DFT results

- orthorhombic Cd₂ZnO₃ (#44): DFT-HSE06 calculated band gap 1.26 eV
- rhombohedral Ti₃V₂Sb(PO₄)₆ (#146): DFT-HSE06 calculated band gap 1.65 eV
- monoclinic Rh₄Pt₃Cu (#12): DFT-r2SCAN calculated band gap 0.00 eV
- rhombohedral PaIO₆ (#148): DFT-HSE06 calculated band gap 4.10 eV
- tetragonal Cd₄ZnO₅ (#79): DFT-HSE06 calculated band gap 1.05 eV; vs experimental value: Cd0.8Zn0.2O (alloy, Fm-3m): optical gap 2.52 eV (film, Optical gap)
- orthorhombic Y₄CTe₃ (#65): DFT-HSE06 calculated band gap 0.00 eV
- triclinic La₂FePtO₆ (#2): DFT-HSE06 calculated band gap 2.16 eV
- rhombohedral SrNiCr₂O₈ (#148): DFT-HSE06 calculated band gap 3.63 eV
- hexagonal Hf₆RuBi₂ (#189): DFT-r2SCAN calculated band gap 0.00 eV
- C8H9NO5S (P-1): DFT-HSE06 calculated band gap 3.59 eV
- monoclinic Rb₂DyHoTe₄ (#10): DFT-HSE06 (remark: 4f levels left out) calculated band gap 1.94 eV
- orthorhombic PbBi₂NpO₈ (#65): DFT-r2SCAN calculated band gap 0.00 eV
- tetragonal NiIr₂O₆ (#136): DFT-HSE06 calculated band gap 0.55 eV
- triclinic Cu(AsF₆)₂ (#2): DFT-HSE06 calculated band gap 4.86 eV
- orthorhombic SrMg₅Cu₂ (#71): DFT-r2SCAN calculated band gap 0.00 eV
- triclinic Ag₂CdPdCl₆ (#1): DFT-HSE06 calculated band gap 2.29 eV
- orthorhombic Ca₂Cu₃O₅ (#65): DFT-HSE06 calculated band gap 2.77 eV
- trigonal Rb₃Cu₂CdCl₉ (#164): DFT-HSE06 calculated band gap 0.76 eV
- C4H11N9O8 (P-1): DFT-HSE06 calculated band gap 3.19 eV
- monoclinic Ca₃Au₂Sn₂ (#12): DFT-HSE06 calculated band gap 0.00 eV
- hexagonal RaCdOSe (#186): DFT-HSE06 calculated band gap 2.44 eV
- Y6Pd2Ag (Immm): DFT-r2SCAN calculated band gap 0.00 eV
- monoclinic Pd₃RhTe₈ (#12): r²SCAN+rVV10 calculated band gap 0.00 eV
- rhombohedral KTbO₂ (#166): DFT-HSE06 (remark: 4f levels left out) calculated band gap 5.47 eV